formula, symmetry, case, method, remark, atomic volume [Å³ per atom], experimental value
Ge2SSe, R-3m, -, PET-MAD-S 1.6 (machine-learned potential), -, 21.2, -
monoclinic GaAlO3, -, -, PET-MAD-S 1.6 (machine-learned potential), -, 9.9, -
δ-tantalum nitride, No. 225, -, CHGNet 0.3.0 (machine-learned potential), -, 10.8, TaN (P6/mmm): volume 11.31 Å³/atom (diffraction)
Zr2Sn3Se10, No. 12, (100) plane strained biaxially by +3%, PBE+D3(BJ), -, 26.0, -
LaPdRuSn2, I-4m2, -, PET-OMAD-S (machine-learned potential), -, 21.8, -
wurtzite cadmium telluride, No. 186, -, PET-OMAD-S (machine-learned potential), -, 34.3, CdTe (F-43m): volume 34.01 Å³/atom (diffraction)
Ta5NbC3, No. 8, (100) plane strained biaxially by -3%, PBEsol, -, 13.1, -
Ba2BiSbO6, Fm-3m, +2% uniaxial strain along [111], SevenNet-0 (machine-learned potential), -, 16.4, unstrained Ba2BiSbO6 (Fm-3m): volume 15.79 Å³/atom (diffraction)
Fe3NiB4, Imm2, -, r2SCAN, doubtful, 8.0, -
antifluorite rubidium oxide, -, -, PBE, -, 27.1, volume 25.52 Å³/atom (diffraction)
Ba2ZrSnO6, P4/mmm, -, rigid-ion Morse (force field), -, 14.4, -
W3N8, No. 65, (100) plane strained biaxially by -1%, rev-vdW-DF2, -, 11.9, -
CaPbSn2O6, No. 25, at 2.5 GPa, PBE, -, 13.7, -
BaPbSn2O6, No. 44, -, PBEsol, -, 13.9, -
PdSbI, No. 29, (001) plane strained biaxially by -3%, PBE+D3(BJ), -, 24.6, -
LiSb2, No. 205, -, PET-OMAD-S (machine-learned potential), -, 22.9, -